Computed values

r²SCAN gives Ti₃PbH₃ in Pm3̄n a volume of 11 Å³ per atom.
r²SCAN+U fit to orders, Monte Carlo gives Ba₂Co₂O₅ in Cc (transition: Curie) a Curie point from a fit to magnetic orderings of 349 K.
GGA-PBE predicts that Ta7V2O9 in C2 has a volume of 12 Å³ per atom.
GGA-PBE predicts that cesium iodide in P6₃/mmc has a heat of formation of -1.5 eV per atom. Experiment gives CsI (Pm-3m) a formation enthalpy of -1.796 eV/atom (298.15 K, evaluated thermochemical data).